First-principles data

With r2SCAN meta-GGA, we obtain for Zr3Ni2RhGa3 (space group P-62m) a resistivity times mean free path along worst axis of 96.7 ×10⁻¹⁶ Ω m².

With r2SCAN meta-GGA, we obtain for CuBC₄N₄ (space group P4̄3m) a bulk modulus of 68 GPa.

With r²SCAN shifted to the HSE06 gap, we obtain for CaTmCuSe2S (space group Cmcm) a refractive index at long wavelengths of 2.59, an electronic permittivity of 6.73, a refractive index at 589 nm of 2.79, a birefringence at long wavelengths of 0.041, a birefringence at 589 nm of 0.047 and an onset of direct absorption at 1 per μm of 2.69 eV.

With r2SCAN meta-GGA, we obtain for h-BN-type MgO a formation energy of -2.9 eV/atom. When MgO (Fm-3m) is measured, the formation enthalpy is -601.7 kJ/mol, or -3.118 eV/atom (298 K, Kubaschewski thermochemical tables).

Calculations on VTlFr₂F₆ (space group R3̄m) with r²SCAN+U yield an energy above hull of 0.0 meV/atom, a density of 6.71 g/cm³ and a formation energy with spin-orbit coupling of -2.900 eV/atom.

Calculations on Mo₂ZnO₇ (space group P2₁) with r2SCAN meta-GGA yield an elastic constant (C46) of 0.4 GPa.

With r2SCAN meta-GGA, we obtain for Zr2V3Fe (space group P63/mmc) a nearest neighbours (V–Fe) of 2.53 Å and a nearest neighbours (Zr–V) of 2.91 Å.

With r²SCAN+rVV10, we obtain for KRbSiS₃ (space group C2/m) an energy above hull of 0.0 meV/atom, a cohesive energy of 3.95 eV/atom and a density of 2.49 g/cm³.

Calculations on CdSe (space group I4/m) with r²SCAN+rVV10 yield an electrons per atom (filled shells, Cd 4d) of 10, a band centre from the valence band top (filled shells, Cd 4d) of -7.93 eV, an electrons per atom (filled shells, Se 4p) of 5.2 and a band centre from the valence band top (filled shells, Se 4p) of -1.92 eV.

Calculations on Cu₂BiSe₃ (space group Cc) with HSE06 hybrid DFT yield a calculated band gap of 0.0 eV.

Calculations on ordered Mg₀.₅Zn₂.₅Au (space group Immm) with r2SCAN meta-GGA yield a width of hyperbolic range of 0.00 eV and a mean interband ε2 from 800 to 2500 nm of 42.

Calculations on CrMnB2 (space group Amm2) with r2SCAN meta-GGA yield a largest spin moment within a sphere of 2.35 μB.

Calculations on InBa₂Li₄Sb₃ (space group P4̄m2) with r²SCAN+rVV10 yield a states at Fermi level with spin-orbit coupling of 0.33 per eV per atom.

Calculations on Ba4Bi2O (space group I4mm) with r²SCAN+rVV10 yield a shear modulus of 20.1 GPa, a Young's modulus of 50.4 GPa, a Poisson ratio of 0.25, a density of 6.29 g/cm³, a hydrostatic bulk modulus of 33.9 GPa and a universal anisotropy index of 0.18.

Calculations on AlMnV₆ (space group Pm3̄) with r2SCAN meta-GGA yield a reflectance (450 nm) of 56 %, a reflectance (550 nm) of 63 %, a reflectance (633 nm) of 65 % and a reflectance (650 nm) of 66 %.

With r2SCAN meta-GGA, we obtain for In₃AuPd₂Mg₃ (space group P6̄2m) a mean Bader basin volume (Mg) of 6.1 Å³, a mean Bader basin volume (Pd) of 24.4 Å³, a mean Bader basin volume (Au) of 31.6 Å³ and a mean Bader basin volume (In) of 23.1 Å³.

Calculations on SrCa2Al2Ge2 (space group Immm) with r2SCAN meta-GGA yield a volume of 26 Å³/atom.

With r2SCAN meta-GGA, we obtain for InZn₃Au₄Ba₂ (space group P4̄m2) a states at the Fermi level per eV per atom of its element (Ba 5d) of 0.61, a states at the Fermi level per eV per atom of its element (Au 5d) of 0.055, a states at the Fermi level per eV per atom of its element (Zn 3d) of 0.005, a states at the Fermi level per eV per atom of its element (In 5s) of 0.037 and a states at the Fermi level per eV per atom of its element (In 5p) of 0.98.

With r²SCAN+rVV10, we obtain for RbTmSnI6 (space group P312) an electron effective mass of 1.90 m_e.

Calculations on Ba₆Ge₂ON (space group Fm3̄m) with r²SCAN+rVV10 yield a field gradient Vzz (Ba) of -25.1 ×10²¹ V/m², a field gradient's asymmetry (Ba) of 0.00, a quadrupole coupling size (Ba) of 143 MHz, a highest NQR line (Ba) of 71.6 MHz, a field gradient Vzz (Ge) of 0.00 ×10²¹ V/m² and a field gradient Vzz (O) of 0.00 ×10²¹ V/m².

With r2SCAN meta-GGA, we obtain for RhLuPo (space group F4̄3m) an electrons per atom (filled shells, Lu 5d) of 2.1, a band centre from the Fermi level (filled shells, Lu 5d) of -2.96 eV, an electrons per atom (filled shells, Lu 4f) of 14, a band centre from the Fermi level (filled shells, Lu 4f) of -5.26 eV, an electrons per atom (filled shells, Rh 4d) of 8.6 and a band centre from the Fermi level (filled shells, Rh 4d) of -2.49 eV.

With HSE06 hybrid DFT, we obtain for TiPd₂Te₆ (space group C2/m) a calculated band gap of 0.0 eV.

Calculations on ZnFe₃ (space group Pm3̄m) with r²SCAN with spin–orbit coupling yield a spin magnetisation of 1.88 T.

With r2SCAN meta-GGA, we obtain for Cu₂CoSc₂ (space group I4/mmm) an elastic constant (C11) of 168 GPa, an elastic constant (C12) of 81.8 GPa, an elastic constant (C13) of 74.6 GPa, an elastic constant (C33) of 169 GPa, an elastic constant (C44) of 58.1 GPa and an elastic constant (C66) of 81.1 GPa.